AgCo₂Cu₂ (R3̄m), +2.4% biaxial strain in the (0001) plane
functional: PW91
density of states within about 0.2 eV of the Fermi level: 0.602 states/eV per atom
spin polarisation near the Fermi level: -51.02 %
largest spin moment on one atom: 1.709 μB

AsCdGeN (P3m1), at 2 GPa
functional: GGA-PBE
volume: 19.7 Å³/atom

anatase-type zirconium(IV) oxide, -1.5% biaxial strain in the (001) plane
functional: GGA-PBE
calculated smallest direct gap: 4.287 eV
observed: unstrained ZrO2 (monoclinic, P21/c): smallest direct gap 5.3 eV (electron energy loss spectroscopy)

L10 NiPt (P4/mmm)
functional: GGA-PBEsol
volume: 12.7 Å³/atom